DFT results

Within GFN1-xTB (tight binding), hexagonal WNbS2Se2 [P-6m2, hexagonal] is found to have a volume of 17.4 Å³/atom. Within PET-OMAD-S (machine-learned potential), cubic SiGeC4As8 [P-43m, cubic] is found to have a lowest optical phonon at the zone centre (negative if imaginary) of -168.2 cm⁻¹. Within optB86b-vdW, tetragonal InNaSe (indium sodium selenide) [P4/mmm, tetragonal] (remark: doubtful: it includes the strain energy of another functional's geometry) is found to have an energy of formation of -0.45 eV/atom. triclinic Li4Fe3O6 (lithium iron oxide) [P1, triclinic] was studied in PBE+U, where its lattice constant a equals 6.676 Å, its lattice constant b equals 6.711 Å and its lattice constant c equals 7.609 Å. CdHgSTe [P3m1] was studied in PBE+D3(BJ), where its volume equals 30.1 Å³/atom. Within GGA-PBE, NaCl-type cadmium(II) telluride is found to have a density of 6.991 g/cm³, a mean distance to the nearest neighbour of 3.055 Å, a lattice constant a of 6.109 Å and a mean distance from the Te site to its 6 nearest neighbours of 3.055 Å. Experiment gives CdTe (cubic, F-43m) a density of 5.86 g/cm³. Within GGA-PBE, orthorhombic V2CoBC [Pnnm, orthorhombic] is found to have a largest spin moment on one atom of 0.010 μB. Within GGA-PBE, rhombohedral HgZnC2O6 [R-3, rhombohedral] is found to have a volume of 11.3 Å³/atom. rhombohedral aluminium carbide was studied in PBE+D3(BJ) (remark: doubtful: it includes the strain energy of another functional's geometry), where its energy of formation equals -0.19 eV/atom. In experiments on it, the formation enthalpy is -49.5 kcal/mol (rhombohedral). spinel LiTi2O4 was studied in GFN1-xTB (tight binding), where its volume equals 8.0 Å³/atom. In experiments on LiTi2O4 (Fd-3m), the volume is 10.55 Å³/atom (diffraction). Within HSE, FeSi-type OsSi [P213] is found to have a computed smallest direct gap of 1.185 eV. Experiment gives OsSi (P213) a band gap of 0.34 eV (cubic). Within GGA-PBEsol, tetragonal Zn2HgSeTe2 [I-4m2, tetragonal] (in the unit cell of Cd2HgSeTe2) is found to have a bulk modulus of 24 GPa. monoclinic K2BiSbTe4 [C2/m, monoclinic] (in the unit cell of Tl2BiSbTe4) was studied in GGA-PBEsol, where its mean distance to the nearest neighbour equals 3.128 Å and its mean distance from the K site to its 6 nearest neighbours equals 3.361 Å. Within MACE-MPA-0 (machine-learned potential), rhombohedral intermetallic TaWCo3Cu [R3m, rhombohedral] (under biaxial strain of +1% in the (0001) plane) is found to have a volume of 12.7 Å³/atom. trigonal In4Se3S [P3m1, trigonal] was studied in PBE+D3(BJ), where its elastic constant C13 equals 13.72 GPa, its elastic constant C33 equals 34.78 GPa and its elastic constant C44 equals 10.38 GPa. CdZn3S4 [P3m1] was studied in GGA-PBE, where its energy of formation equals -0.74 eV/atom. rhombohedral Ti3InO6 (titanium indium oxide) [R3, rhombohedral] was studied in GGA-PBEsol, where its density of states within about 0.2 eV of the Fermi level equals 0.548 states/eV per atom, its spin polarisation near the Fermi level equals 42.58 % and its largest spin moment on one atom equals 0.802 μB. Within GGA-PBE, orthorhombic Ca2SeSO6 [Pmn2_1, orthorhombic] (under biaxial strain of +1.2% in the (001) plane) is found to have an energy relative to the unstrained cell of 0.687 meV/atom and a mean in-plane stress, positive in tension of 0.716 GPa. Within GGA-PBEsol, hexagonal WMoS2Se2 [P-6m2, hexagonal] is found to have a mean electron mass of 0.61 m_e. cubic GeCO4 [F-43m, cubic] was studied in r²SCAN, where its energy of formation equals -1.05 eV/atom. cubic lanthanum hexaboride [Pm-3m, cubic] (under biaxial strain of -1% in the (111) plane) was studied in r²SCAN, where its lattice constant a equals 4.135 Å, its density equals 4.787 g/cm³, its mean distance to the nearest neighbour equals 1.848 Å, its shortest distance from La to its first shell of neighbours equals 3.022 Å, its longest distance from La to its first shell of neighbours equals 3.075 Å and its strain normal to the (111) plane equals 0.741 %. In experiments on unstrained LaB6 (cubic hexaboride, Pm-3m), a = 4.154 Å (200 K, neutron powder diffraction). In experiments on unstrained LaB6 (cubic, Pm-3m), the density is 4.76 g/cm³ (298 K). Within MACE-MPA-0 (machine-learned potential), monoclinic Ge4HfSnO8 [P2/m, monoclinic] (remark: doubtful: it relaxed to a cell whose proportions differ from the given one's by over 8%) is found to have a shear modulus (Hill average) of 21.29 GPa, a Young's modulus (Hill average) of 56.84 GPa, a Poisson's ratio (Hill average) of 0.335, a longitudinal speed of sound in a polycrystal of 3.968 km/s, a transverse speed of sound in a polycrystal of 1.978 km/s and an elastic Debye temperature of 264.4 K. Within PBE+D4, cubic intermetallic Li3Au [Fm-3m, cubic] is found to have a bulk modulus of 37 GPa. Within r²SCAN, monoclinic VTaNbC3 (vanadium tantalum niobium carbide) [C2/m, monoclinic] (C2/m-type order, 56% pairs of dissimilar atoms) is found to have a volume of 10.5 Å³/atom. Within GGA-PBEsol, Sr2ZrTiO6 [P4/mmm] is found to have a computed smallest direct gap of 2.497 eV. Within SevenNet-0 (machine-learned potential), monoclinic WTiV2O8 (tungsten titanium vanadium oxide) [Pm, monoclinic] (remark: without LO-TO splitting) is found to have a top optical phonon of 708 cm-1. rhombohedral Ag2TaNbO6 (silver tantalum niobium oxide) [R3, rhombohedral] (under biaxial strain of -1% in the (0001) plane) was studied in GGA-PBEsol, where its lattice constant a equals 5.420 Å, its lattice constant c equals 13.99 Å, its density equals 8.195 g/cm³, its mean distance to the nearest neighbour equals 2.019 Å, its shortest distance from Ta to its first shell of neighbours equals 1.946 Å and its longest distance from Ta to its first shell of neighbours equals 2.040 Å. Within GGA-PBEsol, GeSiO4 [P21] (+1.5% uniaxial strain along [100]) is found to have a mean electron mass of 0.57 m_e. HfSiC2 [P3m1] was studied in r²SCAN, where its elastic constant C13 equals 103.0 GPa, its elastic constant C33 equals 360.0 GPa, its elastic constant C44 equals 21.38 GPa and its Poisson's ratio (Hill average) equals 0.352. orthorhombic VSbO5 [Amm2, orthorhombic] was studied in GW (G₀W₀@PBE), where its computed band gap equals 1.58 eV. MgZnO2 [Cm] was studied in r²SCAN, where its lattice constant a equals 21.34 Å, its lattice constant b equals 3.263 Å, its lattice constant c equals 5.632 Å, its density equals 4.273 g/cm³, its mean distance to the nearest neighbour equals 1.967 Å and its β of the conventional cell equals 105.2 °. Within HSE06@PBE, In3GaSe4 [Pm] is found to have a computed smallest direct gap of 1.060 eV.